{"formula": "hexagonal BN", "case": "uniaxial [11-20] strain of +0.5%", "xc": "DD-RSH-CAM", "calculated smallest direct gap [eV]": 7.057, "observed": "BN (hexagonal layered, P63/mmc): smallest direct gap = 6.36 eV (film, 300 K, photocurrent excitation spectroscopy)"}
{"formula": "Ba4SbTe2Cl", "sg": "I4/mmm, #139", "case": "constrained to the Sr4SbTe2Cl lattice", "xc": "HSE06", "calculated smallest direct gap [eV]": 0.653}
{"formula": "RbMgInBr6", "sg": "P312, #149", "xc": "B3PW91", "calculated smallest direct gap [eV]": 4.336}
{"formula": "Ca6ZrSe8", "sg": "Fm-3m, #225", "case": "-2.25% (001) biaxial strain", "xc": "AM05", "calculated smallest direct gap [eV]": 1.552}
{"formula": "ordered ScBr2I0.5Cl0.5", "sg": "Cm, #8", "xc": "rVV10", "calculated smallest direct gap [eV]": 2.542}
{"formula": "ordered MgPb2Se2.5Te0.5", "sg": "P3m1, #156", "xc": "HSE06", "calculated smallest direct gap [eV]": 1.890, "hole mass (harmonic mean over directions) [m_e]": 0.741}
{"formula": "ordered ZnS0.5Te0.5", "sg": "I-42d, #122", "xc": "r2SCAN+SOC", "calculated smallest direct gap [eV]": 1.883}
{"formula": "roquesite (CuInS2)", "case": "pressurized to 4.5 GPa", "xc": "HSE06", "calculated smallest direct gap [eV]": 1.361, "observed": "CuInS2 (chalcopyrite, I-42d) at ambient pressure: band gap = 1.53 eV (300 K)"}
{"formula": "SnO2", "sg": "P1, #1", "xc": "HSE06", "calculated smallest direct gap [eV]": 4.089, "observed": "SnO2 (P42/mnm): band gap = 3.6 eV (n-type)"}
{"formula": "AuGaO2", "sg": "R-3m", "case": "at 20 GPa", "xc": "HSE06", "calculated smallest direct gap [eV]": 2.444}
{"formula": "t-ZrO2", "case": "shear strain of +4.5% between the [100] and [001] directions", "xc": "AM05", "calculated smallest direct gap [eV]": 4.118, "observed": "ZrO2 (tetragonal, P42/nmc): smallest direct gap = 5.87 eV (film, nanostructure, 5 nm layers in Al2O3 nanolaminate, Al2O3 absorption subtracted, optical transmission and reflection)"}
{"formula": "ordered AlP0.5Sb0.5", "sg": "P3m1, #156", "case": "uniaxial [11-20] strain of +3%", "xc": "LDA", "remark": "doubtful: the gap is so narrow that the bands may be crossed or inverted", "calculated smallest direct gap [eV]": 0.064}
{"formula": "TaNb2N5", "sg": "Cmc21", "xc": "HISS", "calculated smallest direct gap [eV]": 2.554}
{"formula": "TlCdInI2Br4", "sg": "C2, #5", "xc": "r2SCAN", "calculated smallest direct gap [eV]": 2.488}
{"formula": "GaAl2Sb3", "sg": "P3m1, #156", "case": "pressurized to 6 GPa", "xc": "r2SCAN", "calculated smallest direct gap [eV]": 1.235}
{"formula": "Sr2ScTaO6", "sg": "P4/mmm", "case": "on the lattice of Ba2ScTaO6", "xc": "PBEsol", "calculated smallest direct gap [eV]": 2.969}
{"formula": "PGaSO6", "sg": "P312, #149", "xc": "HSE06", "calculated smallest direct gap [eV]": 2.053}
{"formula": "CuMn2InS4", "sg": "I-42m, #121", "xc": "B3LYP", "calculated smallest direct gap [eV]": 2.594, "shear modulus (Hill average) [GPa]": 23.34, "Young's modulus (Hill average) [GPa]": 61.55, "largest spin moment on one atom [μB]": 4.397, "Poisson's ratio (Hill average)": 0.319, "longitudinal speed of sound in a polycrystal [km/s]": 4.800}
{"formula": "Ba2PdSe", "sg": "R-3m, #166", "xc": "r2SCANh", "calculated smallest direct gap [eV]": 1.457}
{"formula": "Pb2HfOS3", "sg": "Immm, #71", "xc": "DD-r2SCANH", "calculated smallest direct gap [eV]": 2.020}
{"formula": "CaGe4O9", "sg": "C2, #5", "case": "+1% (010) biaxial strain", "xc": "LDA", "calculated smallest direct gap [eV]": 3.439}
{"formula": "ordered Fr2Se0.5S2.5", "sg": "Cm, #8", "xc": "r2SCAN+D4", "calculated smallest direct gap [eV]": 1.561}
{"formula": "RbLiMgS2", "sg": "I-4m2, #119", "xc": "TASK", "calculated smallest direct gap [eV]": 5.432}
{"formula": "CdO", "sg": "Fm-3m, #225", "case": "-0.8% (001) biaxial strain", "xc": "HSE06", "calculated smallest direct gap [eV]": 2.276, "energy relative to the unstrained cell [meV/atom]": 1.101, "mean in-plane stress, positive in tension [GPa]": -1.720, "observed": "unstrained CdO (rock salt, Fm-3m): smallest direct gap = 2.3 eV"}
{"formula": "ordered GeZr0.5Ti0.5O4", "sg": "Imm2, #44", "xc": "PBEsol", "calculated smallest direct gap [eV]": 1.587}
{"formula": "Cs2LiAlCl6", "sg": "Fm-3m", "case": "+2.25% biaxial strain in the (111) plane, other dimensions held", "xc": "DD-r2SCANH", "calculated smallest direct gap [eV]": 7.283}
{"formula": "K2CaCdSb2", "sg": "P-4m2, #115", "case": "uniaxial [100] strain of +2.4%", "xc": "HLE17", "calculated smallest direct gap [eV]": 1.131}
{"formula": "CdGeTeO6", "sg": "P312, #149", "xc": "PBEsol", "calculated smallest direct gap [eV]": 2.268}
{"formula": "Ba3SrNb2O9", "sg": "P-3m1, #164", "xc": "DD-RSH-CAM", "calculated smallest direct gap [eV]": 5.790}
{"formula": "B-type Sc2O3", "case": "uniaxial [001] strain of +0.75%", "xc": "LDA", "calculated smallest direct gap [eV]": 3.683, "observed": "unstrained Sc2O3 (Ia-3): band gap = 6.3 eV"}
{"formula": "B2AsSb", "sg": "P-4m2", "case": "-0.75% uniaxial strain along [001]", "xc": "GLLB-SC", "calculated smallest direct gap [eV]": 1.200}
{"formula": "ordered Hg0.8Cd0.2Se0.2Te0.8", "sg": "R3m, #160", "xc": "B3LYP", "calculated smallest direct gap [eV]": 0.233}